First-principles data

compound; space group; system; functional; remark; maximum zone-center phonon frequency (no LO-TO splitting) [cm^-1]; experiment
AlInN2; Pmn21, no. 31; -; PBEsol; without LO-TO splitting; 721; -
HgPb2S5Sn2; Cm, no. 8; (010) biaxial strain, ε = +0.75%; PBEsol; without LO-TO splitting; 305; -
Ag2Cu3Ni; P-3m1, no. 164; uniaxially strained by +2% along [0001], zero transverse strain; EAM (force field); without LO-TO splitting; 246; -
C2SiSnTi4; P-6m2, no. 187; -; PBEsol; without LO-TO splitting; 636; -
L12 MnNi3; -; -; HSE06; without LO-TO splitting; 290; -
AsTaY; I4/mmm, no. 139; (001) biaxial strain, ε = +0.75%; PET-OMAD-S (machine-learned potential); without LO-TO splitting; 210; -
Hf2GeS4Se2; Cm; -0.5% uniaxial strain along [010]; r²SCAN+D3(BJ); without LO-TO splitting; 361; -
AgKMgS2; P2/c, no. 13; -; r2SCAN; without LO-TO splitting; 384; -
O8Sn3Zr; Pmmm, no. 47; -; PBEsol; without LO-TO splitting; 752; -
AlBN2; R3m; -; PBEsol; without LO-TO splitting; 1152; -
P2W; Cmc21, no. 36; under biaxial strain of +2% in the (100) plane, other dimensions fixed; r2SCAN; without LO-TO splitting; 511; unstrained P2W (Cmc21): highest zone-centre phonon 550 cm⁻¹ (single crystal, Raman scattering)
O4SiTi; F-43m, no. 216; -; SevenNet-l3i5 (machine-learned potential); without LO-TO splitting; 1031; -